At the DFT (PBE) level, ordered Ta0.5Nb0.5C (space group Cm) shows an average distance from the C site to its 6 nearest neighbors of 2.276 angstrom.
According to DFT (PBE), Ta3AlC4 (tantalum aluminum carbide) (space group Cmmm) (remark: without LO-TO splitting) has a highest-frequency Γ mode without LO–TO splitting of 749 cm⁻¹.
According to SevenNet-0 (machine-learned potential), ordered Hf0.5Zr0.5O2 (space group P-42_1m) has a mean atomic volume of 13.0 Å^3/atom.
At the DFT (PBE) level, NiZnSn8 (space group C222) (+0.75% biaxial strain in the (100) plane) shows a mean atomic volume of 25.1 Å^3/atom.
At the r2SCAN meta-GGA level, HfSiO4 (space group P-6m2) (-1% isotropic strain within the (10-10) plane) shows a lowest ω_opt(Γ) (< 0 if imaginary) of -59.23 cm⁻¹, a direction-averaged optical dielectric constant of 2.162 and a directionally averaged long-wavelength refractive index of 1.470. When unstrained HfSiO4 (phase not stated) is measured, the electronic permittivity is 3.8.
According to DFT-LDA, TaSbO5 (space group Pm) (-0.8% biaxial strain in the (100) plane) has an a-axis length of 3.843 angstrom, a lattice parameter b of 3.782 angstrom, a lattice parameter c of 6.637 angstrom, a density of 6.771 g/cm^3, a mean distance to the closest neighbouring atom of 1.907 angstrom and a minimum first-shell distance around Sb of 1.892 angstrom.
According to DFT (PBEsol), PbTiCSn (space group P3m1) (at 8 GPa) has an electronic DOS in a window of about ±0.4 eV centered on the Fermi energy of 0.552 states/eV per atom.
According to optB88-vdW, HfSnTe4 (space group I-4) (remark: doubtful: the gap is so narrow that the bands may be inverted) has an orientationally averaged effective hole mass (harmonic average) of 0.489 m_e.
According to PBE+D3(BJ), CuSnO2 (space group I4mm) has a mean atomic volume of 15.7 Å^3/atom.
According to MACE-MPA-0 (machine-learned potential), EuGeN2 (space group P3m1) (-1.2% [1-100] uniaxial strain) (remark: doubtful: it relaxed to a cell whose proportions differ from the given one's by over 8%) has a mean atomic volume of 15.9 Å^3/atom.
According to SevenNet-l3i5 (machine-learned potential), K2Pb2CS (space group P3m1) (remark: without LO-TO splitting) has a highest-frequency Γ mode without LO–TO splitting of 373 cm⁻¹.
According to r2SCAN meta-GGA, Ti2CGa MAX phase (space group P6_3/mmc) has a mean atomic volume of 13.6 Å^3/atom.
At the r2SCAN meta-GGA level, Ba2LaNbO6 (space group C2/m) (+1.5% biaxial strain in the (010) plane) shows an a-axis length of 10.69 angstrom, a lattice parameter b of 6.011 angstrom, a lattice parameter c of 6.260 angstrom, a density of 6.086 g/cm^3, a mean distance to the closest neighbouring atom of 2.197 angstrom and a minimum first-shell distance around La of 2.387 angstrom.
According to DFT (PBE), Pt7Cu intermetallic (space group Fm-3m) (remark: doubtful: it includes the strain energy of another functional's geometry) has a ΔHf of -0.05 eV/atom.
At the DFT (PBEsol) level, a sheet of MoS2 (+1.6% biaxial strain in its plane) shows an ionization energy of 5.92 eV.
At the PET-OMAD-S (machine-learned potential) level, Ag2GaAlS4 (silver gallium aluminum sulfide) (space group I-4) (+2.4% isotropic strain within the (001) plane) shows a mean atomic volume of 21.0 Å^3/atom.
At the optB88-vdW level, Fe7Co intermetallic (space group Cmmm) shows a calculated bandgap of 0.00 eV.
According to PET-MAD-S 1.6 (machine-learned potential), Y2InN3 (space group P-3m1) (remark: without LO-TO splitting) has a highest-frequency Γ mode without LO–TO splitting of 577 cm⁻¹.
At the rigid-ion Morse (force field) level, Al2O3 (aluminum oxide) (space group R3m) (+1.5% [11-20] uniaxial strain) shows a mean atomic volume of 8.8 Å^3/atom. Experimentally, unstrained Al2O3 (R-3c) has a volume of 8.49 Å³/atom (298 K, diffraction).
According to r2SCAN meta-GGA, Pt8GeSi7 (space group Pm) (-2.25% biaxial strain in the (010) plane) has an electronic DOS in a window of about ±0.4 eV centered on the Fermi energy of 0.224 states/eV per atom and an average in-plane stress (σxx + σyy)/2 (tensile > 0) of -5.492 GPa.
According to DFT (PBEsol), TaZr2W4Al intermetallic (space group P4/mmm) has an electronic DOS in a window of about ±0.2 eV centered on the Fermi energy of 1.032 states/eV per atom.
At the DFT (PBE) level, Ti2V2Si3Sn (space group Pm) shows a ΔHf of -0.35 eV/atom.
At the r2SCAN meta-GGA level, a sheet of Mo2Te3S (+2.4% biaxial strain in its plane) shows a lowest ω_opt(Γ) (< 0 if imaginary) of 83.58 cm⁻¹.
At the CHGNet 0.3.0 (machine-learned potential) level, ZrSi2 (space group Fddd) shows a lowest ω_opt(Γ) (< 0 if imaginary) of 70.13 cm⁻¹.
At the r2SCAN meta-GGA level, a 2D form of WSe2 (tungsten selenide) shows an E_vac − E_CBM of 3.65 eV.
According to DFT (PBEsol), Pb2SnTiO6 (lead tin titanium oxide) (space group Pmm2) has a me* of 0.69 m_e.
At the r²SCAN+rVV10 level, ordered AlTe0.5Se0.5 (space group R3m) shows a calculated bandgap of 1.34 eV.
At the r2SCAN meta-GGA level, δ′-NbN (space group P6_3/mmc) (+0.8% [1-100] uniaxial strain) shows an a-axis length of 2.941 angstrom, a lattice parameter c of 5.842 angstrom, a density of 8.168 g/cm^3, a mean distance to the closest neighbouring atom of 2.234 angstrom, a minimum first-shell distance around Nb of 2.234 angstrom and a maximum first-shell bond length around niobium of 2.239 angstrom. In the lab, unstrained NbN (hexagonal) shows a density of 8.4 g/cm³. In the lab, unstrained NbN (δ', anti-NiAs type, P63/mmc) shows a = 2.968, c = 5.535 Å (nominal formula, NbNx).
According to r2SCAN meta-GGA, alpha-Sr3P2O8 (space group R-3m) (+1% [11-20] uniaxial strain) has a mean atomic volume of 12.9 Å^3/atom. In the lab, unstrained Sr3P2O8 (R-3m) shows a volume of 12.69 Å³/atom (diffraction).
According to DFT (PBE), Sc2InAl3N6 (scandium indium aluminum nitride) (space group Amm2) (-1% isotropic strain within the (001) plane) has a strain energy of 2.488 meV per atom and an average in-plane stress (σxx + σyy)/2 (tensile > 0) of -3.526 GPa.
According to DFT (PBE), FeTeS (space group Pmn2_1) (+4.5% shear deformation between [001] and [100]) (remark: without LO-TO splitting) has a highest-frequency Γ mode without LO–TO splitting of 338 cm⁻¹.
According to DFT (PBEsol), HfZr2TiO8 (space group I-4) (+2% uniaxial strain along [110], other dimensions held) has a mean distance to the closest neighbouring atom of 1.983 angstrom, a minimum first-shell distance around Hf of 2.050 angstrom and a maximum first-shell bond length around hafnium of 2.063 angstrom.